DFT results

1. orthorhombic MnNi₂Cu (space group Cmmm), [100] axis strained uniaxially by +0.5%: LDA (remark: doubtful) average DOS within approximately ±0.4 eV of the Fermi level 0.885 states/eV per atom
2. orthorhombic Ta₂CrFe₃ (space group Cmcm): PBE magnetic moment per atom 0.16 Bohr magnetons per atom
3. Cs3BrI2 (space group P4/mmm), +1.5% biaxial strain in the (001) plane: HSE06 calculated direct gap Eg,dir 5.044 eV
4. awaruite (Ni₃Fe), +2% biaxial strain in (001), no Poisson relaxation: PBE mean distance to the closest neighbouring atom 2.531 Å, smallest first-neighbour distance of nickel 2.531 Å, longest Ni–neighbour distance in the first coordination sphere 2.556 Å
5. orthorhombic silver arsenide (space group Pmm2), (001)-plane biaxial strain: +1%: PET-MAD-S 1.6 (machine-learned potential) cell volume per atom 17.9 Å^3/atom
6. Gd3AlS4Se2 (space group Cmc21): PBE+U cell volume per atom 24.8 Å^3/atom
7. zinc-blende cadmium selenide: WC cell volume per atom 28.3 Å^3/atom [experiment: CdSe (P63mc): volume 28.05 Å³/atom (diffraction)]
8. tetragonal ZrMoN₂ (space group P4/mmm): MACE-MPA-0 (machine-learned potential) cell volume per atom 11.3 Å^3/atom
9. cubic cobalt (space group Fm-3m): PBEsol elastic stiffness coefficient c12 184.6 GPa, elastic stiffness coefficient c44 157.6 GPa, highest spin magnetic moment among all atomic sites 1.631 Bohr magnetons [experiment: C12 160 GPa (298 K), C44 92 GPa (298 K); Co (cubic close-packed (fcc), nanocrystalline, Fm-3m): ordered moment 1.8 μB (film, 21.6 nm, for Co, 300 K, SQUID magnetometry)]
10. half-Heusler LiMgP (space group F-43m), [110] axis strained uniaxially by +1%: PBEsol (remark: without LO-TO splitting) top zone-centre optical mode 348 cm-1
11. cubic strontium titanate (space group Pm-3m), (111)-plane biaxial strain: -2%: GW (G0W0@PBE) calculated Eg 3.35 eV [experiment: unstrained SrTiO3 (perovskite, Pm-3m): band gap 3.3 eV]
12. SiC (space group Imm2): PBEsol volumetric mass density 3.153 g cm⁻³, mean distance to the closest neighbouring atom 1.847 Å, unit-cell edge length a 3.019 Å, lattice constant b 3.093 Å, c-axis lattice parameter 22.62 Å, average distance from the C site to its 4 nearest neighbors 1.853 Å [experiment: SiC (α, P63mc): density 3.2 g/cm³ (ceramic, sintered)]
13. monoclinic Hg₂SSe (space group Cm), (001)-plane biaxial strain: +2.4%: PBEsol energy relative to the unstrained structure 5.369 meV/atom, direction-averaged in-plane stress σip (positive for tension) 1.392 GPa
14. monoclinic Hf₂Zr₃VN₆ (space group C2), [010] axis strained uniaxially by +1.5%: r2SCAN average DOS within approximately ±0.4 eV of the Fermi level 0.358 states/eV per atom, energy relative to the unstrained structure 2.501 meV/atom, tension-positive uniaxial stress 4.752 GPa
15. tetragonal Mg₇MnAs₄ (space group P-42m), in the unit cell of Li₇MnAs₄: PBE mean distance to the closest neighbouring atom 2.494 Å, average first-shell bond length around the Mg site 2.716 Å
16. monoclinic NbMoPt₄Si₆ (space group Pm), -1.5% [010] uniaxial strain, lateral dimensions fixed: PBE average DOS within approximately ±0.4 eV of the Fermi level 0.230 states/eV per atom, energy relative to the unstrained structure 3.084 meV/atom, tension-positive uniaxial stress -4.426 GPa